Calculated properties

Hf-Zr-Pt compound Hf2ZrPt (P4/mmm) by r2SCAN meta-GGA -> crystal density 13.25 g/cm^3, mean nearest-neighbour distance 2.919 Å, a 3.323 Å, c-axis length 7.303 Å, average Pt-site bond length (8 nearest neighbors) 2.858 Å
NiCu2Al (F-43m) by HSE12s (remark: without LO-TO splitting) -> top zone-centre optical mode 296 cm⁻¹
CdGeIn2N4 (I-42m) by r2SCAN meta-GGA -> CBM effective mass 0.06 m0
Ti-Ru-Co-Ga compound TiRuCoGa (F-43m) by DFT (PBEsol) -> lowest optical phonon frequency at Γ (imaginary shown as negative) 228.2 cm⁻¹
Cs2Se (cesium selenide) (Fm-3m), lattice fixed to that of Cs2S by r2SCAN meta-GGA -> mean nearest-neighbour distance 3.537 Å, average Se-site bond length (8 nearest neighbors) 3.537 Å
AlBGa2P4 (P3m1), (10-10) biaxial strain, ε = -1.5% by r²SCAN+rVV10+SOC -> ΔE vs. the undeformed cell 5.975 meV per atom, average of the two in-plane principal stresses (tension taken as positive) -3.589 GPa
GaHTe (P1) by PBEsol+D3(BJ) (remark: doubtful: it relaxed to a cell whose proportions differ from the given one's by over 8%) -> atomic volume 22.1 Å3/atom
Sc-In-Al compound ScIn2Al (I-4m2) by AM05 -> density of states N(E) averaged over approximately EF ± 0.2 eV 0.563 states/eV per atom, mean magnitude of the group velocity on the Fermi surface 6.443 10⁵ m/s
NbN (niobium nitride) (R3m) by CHGNet 0.3.0 (machine-learned potential) -> atomic volume 11.0 Å3/atom; vs measured: NbN (Fm-3m): volume 10.50 Å³/atom (diffraction)
Ag2GeMgTe4 (I-4) by r2SCAN meta-GGA (remark: doubtful) -> static dielectric constant ε0 11.8
BiTaO4 (P-1) by r2SCAN meta-GGA -> static dielectric constant ε0 53.6; vs measured: BiTaO4 (phase not stated): static permittivity 43.5 (ceramic, at microwave frequency)
Al2B4AsP5 (Cm) by DFT-LDA (remark: doubtful: it includes the strain energy of another functional's geometry) -> ΔHf -0.19 eV atom⁻¹
CaCs2F2H2 (I4/mmm), under 1 GPa by r2SCAN meta-GGA -> static dielectric constant ε0 7.2
KNa2Au3SbP (R3m), +0.8% biaxial strain in the (0001) plane by r²SCAN+rVV10 -> atomic volume 24.6 Å3/atom
Ca-Y-Lu-Rh compound Ca3YLu2Rh6 (Cmmm) by HSE06 hybrid DFT -> atomic volume 19.5 Å3/atom
TiVSi2 (titanium vanadium silicide) (P2/m) by DFT (PBEsol) -> bulk modulus 157 GPa